First-principles data

| compound | space group | case | lab value | functional | remark | result |
|---|---|---|---|---|---|---|
| RuMoN2 | #166 | - | - | GGA-PBE | - | density 9.383 g/cm³; mean distance to the nearest neighbour 2.151 Å; lattice constant a 3.196 Å; lattice constant c 13.51 Å; mean distance from the Ru site to its 6 nearest neighbours 2.141 Å |
| GdPt2Si2 | #129 | - | - | PBE+U | - | magnetic moment 1.47 μB per atom |
| CuSe | P4/nmm | +2.4% biaxial strain in the (001) plane | - | PBE+SOC | - | density of states within about 0.2 eV of the Fermi level 0.734 states/eV per atom |
| rock salt lead monoselenide | - | - | formation enthalpy = -99.6 kJ/mol | DFT-LDA | doubtful: it includes the strain energy of another functional's geometry | formation energy -0.51 eV per atom |
| ZrSeTe | - | sheet | - | GGA-PBEsol | - | work function 4.97 eV |
| RhBi2 | #14 | +3% equibiaxial strain in (001) | - | r²SCAN | - | density of states within about 0.4 eV of the Fermi level 0.354 states/eV per atom; energy relative to the unstrained cell 24.35 meV/atom; mean in-plane stress, positive in tension 5.003 GPa |
| Ru3Ir | #25 | biaxially strained by +4.5% in the (001) plane, cell otherwise fixed | - | GGA-PBE | - | calculated band gap 0.00 eV |
| ordered Ge0.25Si0.75 | #156 | -2% equibiaxial strain in (10-10) | Ge0.25Si0.75 (diamond-type random alloy, Fd-3m): highest zone-centre phonon = 502 cm⁻¹ (film, 300 K, Raman scattering) | Tersoff (force field) | without LO-TO splitting | highest zone-center phonon 540 cm⁻¹ |
| hexagonal tungstia | #191 | under an applied pressure of 6 GPa | - | GGA-PBEsol | doubtful | hole mass (harmonic mean over directions) 1.821 m_e |
| RuCoNi | #156 | - | - | PET-OMat-S (machine-learned potential) | - | shear modulus (Hill average) 111.6 GPa; Young's modulus (Hill average) 282.6 GPa; elastic constant C11 390.8 GPa; elastic constant C12 143.3 GPa; elastic constant C13 94.69 GPa; elastic constant C33 372.2 GPa |
| Cu2CdSiSe4 | I-4 | -1.2% biaxial strain in the (001) plane | - | GGA-PBEsol | - | hole mass (harmonic mean over directions) 0.159 m_e; energy relative to the unstrained cell 1.463 meV/atom; mean in-plane stress, positive in tension -0.851 GPa |
| In2Ga3AlP6 | #156 | - | - | GGA-PBEsol | - | volume 21.9 Å³ per atom |